Benchmark for NbPS (Immm)

Density: calculated: r2SCAN+rVV10 5.32 g/cm³; PBE 5.289 g/cm³; r²SCAN 5.28 g/cm³; HSE06 5.39 g/cm³; PBEsol 5.476 g/cm³ | experiment: 5.29 g/cm³ (powder)
Superconducting temperature: calculated: isotropic Eliashberg theory in r2SCAN 3.5 K; anisotropic Eliashberg theory in r2SCAN 5.6 K | experiment: 12.5 K (orthorhombic); 12 K; 13 K
Volume: calculated: the learned potential PET-MAD, at its own relaxed structure and not DFT's 16.29 Å³/atom; SevenNet-0 (machine-learned potential) 16.87 Å³/atom; PET-OMat-S (machine-learned potential) 16.46 Å³/atom; PBE 16.32 Å³/atom; optB88-vdW 16.72 Å³/atom; CHGNet 0.3.0 (machine-learned potential) 16.51 Å³/atom; MACE-MPA-0 (machine-learned potential) 16.29 Å³/atom; PET-OMAD-S (machine-learned potential) 15.81 Å³/atom; BEEF-vdW 16.43 Å³/atom; r2SCAN+rVV10 16.23 Å³/atom; HSE06 16.01 Å³/atom; HISS 15.93 Å³/atom; PBEsol 15.76 Å³/atom; r²SCAN 16.35 Å³/atom | experiment: 16.08 Å³/atom (diffraction)